{"formula": "VNi2B4", "sg": "Immm, #71", "xc": "r2SCAN", "enthalpy of formation [eV per atom]": -0.48}
{"formula": "(CH5N)(C2N2S3)", "sg": "P1", "xc": "r²SCAN+D4", "enthalpy of formation [eV per atom]": 0.12}
{"formula": "TaRe2B6", "sg": "R-3m, #166", "case": "spin polarization neglected", "xc": "r2SCAN", "enthalpy of formation [eV per atom]": -0.51}
{"formula": "La2(CN2)3", "sg": "C2/m", "xc": "r2SCAN", "enthalpy of formation [eV per atom]": -0.92, "expt.": "La2(CN2)3 (phase not stated): formation enthalpy = -229 kcal/mol (298 K)"}
{"formula": "Ta2V3Ga", "sg": "P63/mmc", "xc": "r2SCAN", "enthalpy of formation [eV per atom]": -0.20}
{"formula": "BaSi", "sg": "Cmcm, #63", "xc": "r2SCAN", "enthalpy of formation [eV per atom]": -0.53, "expt.": "formation enthalpy = -100.2 kJ/mol (powder, Knudsen effusion vapour pressures)"}
{"formula": "spinel MgRh2O4", "xc": "PBE", "enthalpy of formation [eV per atom]": -1.26}
{"formula": "Ba2MgCd3Bi4", "sg": "P-4m2, #115", "xc": "r²SCAN+rVV10", "enthalpy of formation [eV per atom]": -0.59}
{"formula": "Sr(IO3)2", "sg": "P-3", "xc": "HSE06+D3", "enthalpy of formation [eV per atom]": -1.04, "expt.": "Sr(IO3)2 (P-1): formation enthalpy = -1019.2 kJ/mol (298 K)"}
{"formula": "NaLuSe2", "sg": "R-3m, #166", "xc": "r2SCAN", "enthalpy of formation [eV per atom]": -1.93}
{"formula": "LiBC4N4", "sg": "P-43m, #215", "xc": "r2SCAN", "enthalpy of formation [eV per atom]": -0.03}
{"formula": "V6Pd", "sg": "R-3, #148", "xc": "PBE", "enthalpy of formation [eV per atom]": 0.08}